InSc5N6 (Cmmm, #65), -1% biaxial strain in the (100) plane; PBE; calculated smallest direct gap: 0.489 eV
GaCdInO4 (R3m), at 7.5 GPa; PET-OMat-S (machine-learned potential); volume: 12.7 Å^3/atom
AlMn3C (Pm-3m, #221), no spin; WC; volume: 10.6 Å^3/atom
MgTe (Fm-3m, #225); PBEsol; mean electronic dielectric constant ε∞: 8.917; directionally averaged long-wavelength refractive index: 2.986; birefringence Δn (ne − no): 0.000
Hf2GeSiO8 (I-4, #82); RPBE; calculated energy gap: 4.35 eV
L21 SnMnNi2; r²SCAN; volume: 13.6 Å^3/atom; vs observed: volume = 13.91 Å³/atom (diffraction)
rock-salt HfN (Fm-3m, #225); PBE+SOC; DOS within ~0.2 eV of EF: 0.300 states/eV per atom; average vF: 10.77 10⁵ m/s
BiLa (Fm-3m, #225), on the lattice of LaSb; MACE-MPA-0 (machine-learned potential); polycrystalline longitudinal sound velocity: 3.409 km s⁻¹; transverse elastic wave velocity in the polycrystal: 1.934 km s⁻¹; elastic Debye temperature θD: 195.1 K; vs observed: unstrained BiLa (NaCl type, Fm-3m): Debye temperature = 179 K (calorimetric, extrapolated to 0 K)
Hf3Zr (Pmm2), at 0.5 GPa; LDA; DOS within ~0.2 eV of EF: 0.828 states/eV per atom; average vF: 3.202 10⁵ m/s
Fe3P2O10 (C2/m, #12), -1% uniaxial strain along [100]; PBE; volume: 11.5 Å^3/atom
3R-WS2, +3.6% shear strain between [1-100] and [0001]; LDA; lowest optical-branch frequency at the BZ center (negative for an imaginary mode): 301.3 cm-1
graphite (C) (P63/mmc), -2.4% biaxial strain in the (0001) plane, other dimensions held; rev-vdW-DF2; total energy per atom referenced to zero strain: 42.00 meV atom⁻¹; average in-plane stress (tensile positive): -33.65 GPa
CoZnTe2 (P-4m2), +3% biaxial strain in the (001) plane, other dimensions held; BLYP; maximum local spin moment: 1.930 Bohr magnetons
AlAuMg (F-43m, #216), on the lattice of LuAuAl; PBEsol; DOS within ~0.2 eV of EF: 0.446 states/eV per atom; average vF: 9.506 10⁵ m/s
rock-salt PbS; PBE; volume: 27.0 Å^3/atom; vs observed: volume = 25.86 Å³/atom (120 K, diffraction)
cubic SnTiO3 (Pm-3m); PBEsol; hole effective mass (harmonic mean over directions): 0.335 mₑ